DFT results

| Crystal | Space group | Case | experimental value | Method | Remark | Result |
|---|---|---|---|---|---|---|
| PtFe | R-3m | -3% biaxial strain in the (0001) plane, other dimensions held | - | DFT-PBEsol | not the ground state; doubtful | E_strain 45.98 meV atom⁻¹ |
| indium aluminum oxide In3AlO6 | R3, rhombohedral | - | - | SevenNet-0 (machine-learned potential) | - | cell volume per atom 12.0 Å³/atom |
| hafnium cobalt nickel germanide HfCo5NiGe6 | Cmm2, orthorhombic | +2.25% uniaxial strain along [100] | - | DFT-PBEsol | - | unit cell dimension a 5.116 Å; b lattice parameter 8.560 Å; c lattice constant 7.668 Å; calculated density 9.569 g cm⁻³; mean NN distance 2.421 Å; shortest bond length from Ge to its first coordination sphere 2.388 Å |
| Ba3Si6N2O12 | P-3 | +1% uniaxial strain along [1-100] | - | DFT-r2SCAN | - | electron effective mass 0.51 m_e |
| La4LuSc3O12 | P-1 | +1.5% shear strain between [010] and [100] | - | mBJ | - | electron effective mass 1.45 m_e |
| Ge5Si11 | Pm, monoclinic | - | - | DFT-PBE | - | cell volume per atom 21.3 Å³/atom |
| Li-Au compound LiAu2 | P-3m1, trigonal | - | - | DFT-PBEsol | without LO-TO splitting | ω_max(Γ) 411 1/cm |
| barium strontium hafnium oxide BaSrHf2O6 | P4/mmm, tetragonal | - | - | DFT-PBE | - | θD^el 478.8 K |
| titanium hafnium tantalum oxide TiHf2TaO8 | P2, monoclinic | - | - | DFT-PBEsol | - | enthalpy of formation -3.27 eV atom⁻¹ |
| AlB3N4 | Imm2, orthorhombic | - | - | PBE+D3(BJ) | without LO-TO splitting | ω_max(Γ) 1523 1/cm |
| AlBN2 | P-6m2, hexagonal | - | - | SevenNet-l3i5 (machine-learned potential) | doubtful: it includes the strain energy of another functional's geometry | enthalpy of formation -0.43 eV atom⁻¹ |
| indium gallium aluminum antimonide In2GaAl2Sb5 | R3m, rhombohedral | - | - | PBE+D3 | - | enthalpy of formation -0.14 eV atom⁻¹ |
| YScAlN3 | P3m1 | - | - | DFT-PBE | - | mh* (harmonic average over directions) 0.422 m_e |
| Au-Sn compound Au3Sn | P-6m2, hexagonal | - | - | DFT-r2SCAN | doubtful: it includes the strain energy of another functional's geometry | enthalpy of formation 0.15 eV atom⁻¹ |
| Zn3S2Se | C222, orthorhombic | +2.4% uniaxial strain along [010], other dimensions held | - | DFT-PBE | - | E_strain 2.941 meV atom⁻¹; σ (uniaxial, tension positive) 2.671 GPa |
| lithium niobate | Amm2, orthorhombic | - | LiNbO3 (R3c): volume 10.55 Å³/atom (diffraction) | MACE-MPA-0 (machine-learned potential) | - | cell volume per atom 13.1 Å³/atom |
| AlGaAsP | Pmm2 | - | - | BLYP | - | mh* (harmonic average over directions) 0.227 m_e |
| W3TiS6Se2 | P3m1, trigonal | - | - | DFT-r2SCAN | - | DOS near EF (about ±0.4 eV) 0.156 states/eV per atom |
| Zn-Mn-Ir compound ZnMn5Ir2 | Amm2, orthorhombic | - | - | DFT-PBE | doubtful | calculated density 11.74 g cm⁻³; mean NN distance 2.578 Å; unit cell dimension a 4.247 Å; b lattice parameter 5.224 Å; c lattice constant 9.239 Å; average Zn-site bond length (12 nearest neighbors) 2.635 Å |
| NaLiB2F8 | Amm2, orthorhombic | - | - | DFT-PBE | - | calculated lowest direct band-gap energy E_dir 8.439 eV |
| Co-Zn compound CoZn | P-6m2, hexagonal | +1.5% biaxial strain in the (0001) plane | - | CHGNet 0.3.0 (machine-learned potential) | - | cell volume per atom 12.6 Å³/atom |
| GeSi4C5 | I-4m2, tetragonal | +1.2% uniaxial strain along [110] | - | DFT (LDA) | - | E_strain 1.603 meV atom⁻¹; σ (uniaxial, tension positive) 4.091 GPa |
| NbSiC2 | P3m1, trigonal | - | - | WC | doubtful: it includes the strain energy of another functional's geometry | enthalpy of formation -0.03 eV atom⁻¹ |
| TiWCN | P3 | at 10 GPa | - | DFT-PBE | - | ΔV/V -3.595 % |
| barium strontium copper oxide BaSrCu2O4 | Amm2, orthorhombic | +1.6% uniaxial strain along [100] | - | MACE-MPA-0 (machine-learned potential) | - | cell volume per atom 16.1 Å³/atom |
| beta-silicon nitride | - | +3% uniaxial strain along [0001] | unstrained Si3N4 (P63/m): volume 10.39 Å³/atom (150 K, diffraction) | GFN1-xTB (tight binding) | - | cell volume per atom 11.5 Å³/atom |
| TiGaAl | I41md | +2% uniaxial strain along [001] | - | PET-OMAD-S (machine-learned potential) | - | E_strain 2.970 meV atom⁻¹; σ (uniaxial, tension positive) 3.088 GPa |
| lead zinc telluride PbZnTe2 | P3m1, trigonal | - | - | DFT-r2SCAN | doubtful: it includes the strain energy of another functional's geometry | enthalpy of formation -0.39 eV atom⁻¹ |
| Si3CSn2 | P3m1, trigonal | at 2 GPa | - | DFT-PBEsol | - | cell volume per atom 20.3 Å³/atom |
| lithium cobalt niobium oxide Li2Co3NbO8 | P63mc, hexagonal | - | - | DFT-PBE | - | unit cell dimension a 5.763 Å; c lattice constant 9.344 Å; calculated density 5.085 g cm⁻³; mean NN distance 1.889 Å; shortest bond length from Li to its first coordination sphere 1.769 Å; longest Li–neighbour distance in the first coordination sphere 2.026 Å |
| gallium aluminum nitride GaAl3N4 | P3m1, trigonal | +0.8% uniaxial strain along [0001] | - | WC | - | cell volume per atom 10.9 Å³/atom |
| barium strontium zirconium oxide BaSrZr2O6 | P4/mmm, tetragonal | - | - | SevenNet-l3i5+D3(BJ) (machine-learned potential) | - | E − E(Pmm2) 0.71 meV atom⁻¹ |